DFT results

| crystal | symmetry | case | functional | remark | result | experiment |
|---|---|---|---|---|---|---|
| ZnSiPBi | R3m | at 1 GPa | PBE | - | change in volume -1.991 % | - |
| Ca3CrO4F | I4/mcm | - | PBE+U | - | volume 13 Å³/atom | - |
| CsY2CuS4 | Cmcm | - | PBEsol | doubtful | mean electronic relative permittivity 6.779 | - |
| nitratine (NaNO3) | R-3c | - | PBEsol | without LO-TO splitting | highest zone-center phonon frequency 1412 cm-1 | NaNO3 (R-3c): highest zone-centre phonon 1384 cm⁻¹ (powder, film, micro-Raman) |